First-principles data

[DFT (PBEsol)] Ru2VN3 (#174): density of states N(E) averaged over approximately EF ± 0.2 eV = 0.889 states/eV per atom
[DFT (PBE)] yttrium hexaboride (#221): formation energy = -0.4 eV atom⁻¹
[r2SCAN meta-GGA] TiWRuAl2 (#107): density of states N(E) averaged over approximately EF ± 0.2 eV = 0.659 states/eV per atom
[DFT (PBE)] zinc blende ZnTe: average volume per atom = 30 A^3/atom [experiment: volume = 28.22 Å³/atom (diffraction)]
[DFT (PBEsol)] ordered Ge0.5Si0.5O2 (#18), -1.2% biaxial strain in the (100) plane: average volume per atom = 8 A^3/atom
[PET-OMat-S+D3(BJ) (machine-learned potential)] Au3SbS3 (#161): formation energy = -0.2 eV atom⁻¹
[PET-OMAD-S (machine-learned potential)] AlGa3AsP3 (#160): formation energy = -0.4 eV atom⁻¹
[PBE+D3(BJ)] Ga2AlAs3 (#21): average volume per atom = 23 A^3/atom
[DFT-LDA] MnFeP2Se6, 2D form: net magnetization = 0.5 μB per atom
[DFT (PBEsol)] zinc-blende SnC (F-43m): unit cell dimension a = 5.034 angstrom, D_calc = 6.806 g/cm3, mean NN distance = 2.180 angstrom
[DFT (PBEsol)] Ti3VO8 (#115): largest on-site spin moment = 0.932 μB
[DFT (PBEsol)] CoPt3Ge2Si2 (#6): formation energy = -0.6 eV atom⁻¹
[HSE06@PBE] Cs2LiGaH4F2 (#12), +2% uniaxial strain along [001]: theoretical lowest direct bandgap = 3.578 eV
[DFT (PBE)] LaPtSi (#109): average volume per atom = 23 A^3/atom
[DFT (PBE)] manganese selenide (#166), +2% biaxial strain in the (0001) plane, other dimensions held: mean NN distance = 2.733 angstrom, minimum first-shell distance around Mn = 2.733 angstrom, maximum first-shell Mn–neighbour separation r_max = 2.733 angstrom
[PW91] AuAgSb (#129), on the lattice of AuCuSb: density of states N(E) averaged over approximately EF ± 0.2 eV = 0.290 states/eV per atom